Simulation summary

When NaMgPO3 in Cmcm is calculated with DFT-PBEsol (remark: without LO-TO splitting), the top optical phonon is 768 cm-1.

When a two-dimensional crystal of tungsten disulfide (biaxial in-plane strain ε = +1%) is calculated with DFT (r2SCAN), the lowest optical phonon at the zone centre (negative if imaginary) is 290.4 cm⁻¹.

When TaNbO5 in Pmn2_1 (+2.4% (001) biaxial strain) is calculated with DFT-PBE, the longest distance from Ta to its first shell of neighbours is 2.218 Å and the strain normal to the (001) plane is -1.900 %.

We ran DFT-PBEsol on Ga3AlN4 in Cm and found that its calculated band gap is 2.39 eV. In the lab, Ga3AlN4 (alloy, P63mc) shows a band gap of 3.95 eV (film, 106 nm, 300 K, spectroscopic ellipsometry).